Within HSE06, lepidocrocite (iron(III) oxyhydroxide) (space group #36) is found to have a calculated bandgap of 3.39 eV.

cubic K2TaAsO6 (space group #225) was studied in r2SCAN, where its bulk modulus B0 equals 203 GPa.

Within r2SCAN, tetragonal MgCuAs (space group #129) is found to have a total magnetic moment per atom of 0.00 μ_B/atom.

tetragonal AgZn2AlTe4 (space group #121) (temperature: 900, bands: hse06, carriers: electrons, doping: 19) was studied in strained cells' stresses (r²SCAN), where its longitudinal elastic modulus (AMSET input) equals 79 GPa.

The (011) facet of monoclinic BaSrY2Al2Ti2O12 (space group #8) was studied in r2SCAN, where its surface energy σ equals 1.35 J m⁻².

Within HSE06, CsMgH3 (space group Pmmn) is found to have a calculated bandgap of 3.95 eV.

The (100) facet of tetragonal Sc4SiSe3 (space group #139) was studied in PBEsol, where its surface energy σ equals 0.65 J m⁻².

Within r2SCAN, orthorhombic IrSiP (space group #31) is found to have a theoretical density of 9.17 g/cm³, a decomposition energy ΔEd (compound minus competing phases) of 83 meV per atom and a cohesive energy of 5.69 eV atom⁻¹.

Within Boltzmann equation in r²SCAN, with Ir's mass set to 102.9, cubic ZnIr2Se4 (space group #227) (temperature: 300, mass of: Ir, mass: 102.9) is found to have a directionally averaged κL at 300 K from the r2SCAN phonon BTE with one element's mass altered of 16.04 W/(m·K), a lattice thermal conductivity along the most conductive direction at 300 K (BTE, r2SCAN, atomic mass of one element changed) of 16.04 W/(m·K), a smallest principal component of the lattice thermal conductivity tensor at 300 K from the Boltzmann transport equation with r²SCAN and a modified mass for one element of 16.04 W/(m·K), a lattice thermal conductivity anisotropy κ_max/κ_min at 300 K with one element's mass changed (BTE, r2SCAN) of 1.00, a κ_lat (avg., isotopically pure, 300 K, r2SCAN-BTE, mass of one element modified) of 16.43 W/(m·K) and an average frequency-normalised phonon broadening at 300 K from Boltzmann transport in r2SCAN with a modified mass for one element of 0.82 %.

Within r2SCAN, orthorhombic Mn3Al2Si4 (space group #63) is found to have a total magnetic moment per atom of 0.00 μ_B/atom.

Within r2SCAN, cubic CuNi6O8 (space group #225) is found to have a formation energy from the elements of -1.02 eV atom⁻¹.

Cu2S (space group Cmcm) was studied in HSE06, where its average volume per atom equals 17.2 Å³/atom. When Cu2S (P43212) is measured, the volume is 15.02 Å³/atom (diffraction).

Within HSE06+D3, rhombohedral SiAsSe3 (space group #148) is found to have a total magnetic moment per atom of 0.00 μ_B/atom.

tetragonal La3Ge6N11 (space group #100) was studied in TASK, where its calculated bandgap equals 4.10 eV.

orthorhombic Na2Pt3Pb5 (space group #36) was studied in r2SCAN, where its bulk modulus B0 equals 63 GPa.

Within r2SCAN, monoclinic Sc5ZrN4 (space group #12) is found to have an elastic shear modulus of 108 GPa and a Young's modulus E of 262 GPa.

Within Boltzmann equation in r²SCAN+rVV10, with W's mass set to 96, hexagonal tungsten(IV) sulfide (space group #194) (temperature: 300, mass of: W, mass: 96.0) (remark: relaxed again to a volume 8% larger than its try's) is found to have a directionally averaged κL at 300 K from the r2SCAN phonon BTE with one element's mass altered of 93.74 W/(m·K), a lattice thermal conductivity along the most conductive direction at 300 K (BTE, r2SCAN, atomic mass of one element changed) of 138.31 W/(m·K), a smallest principal component of the lattice thermal conductivity tensor at 300 K from the Boltzmann transport equation with r²SCAN and a modified mass for one element of 4.62 W/(m·K), a lattice thermal conductivity anisotropy κ_max/κ_min at 300 K with one element's mass changed (BTE, r2SCAN) of 29.97, a κ_lat (avg., isotopically pure, 300 K, r2SCAN-BTE, mass of one element modified) of 98.49 W/(m·K) and an average frequency-normalised phonon broadening at 300 K from Boltzmann transport in r2SCAN with a modified mass for one element of 0.17 %.

Within r²SCAN+rVV10, rhombohedral Ba2Sr2Bi3SnO12 (space group #148) is found to have a total magnetic moment per atom of 0.00 μ_B/atom.

Within HSE06, orthorhombic BaFeN3 (space group #38) is found to have a calculated minimum direct band gap of 0.59 eV.

Within r²SCAN0, SrPrIO6 (space group P-31c) (remark: without LO-TO splitting) is found to have a highest Γ-point phonon frequency of 753 1/cm.

Within r2SCAN, β-iron tetraphosphide is found to have a bulk modulus B0 of 147 GPa.

Within r2SCAN, orthorhombic Nd3NiGa10 (space group #47) is found to have a bulk modulus B0 of 86 GPa.

pyrochlore silver metaantimonate was studied in r2SCAN, where its average volume per atom equals 13.6 Å³/atom. As measured, AgSbO3 (Fd-3m) has a volume of 13.44 Å³/atom (298 K, diffraction).

Within Boltzmann equation in r²SCAN, cubic Ag7AsSe2S4 (space group #198) (temperature: 300) is found to have a mode-averaged phonon linewidth normalized by frequency at 300 K with the r2SCAN meta-GGA of 24.0 %.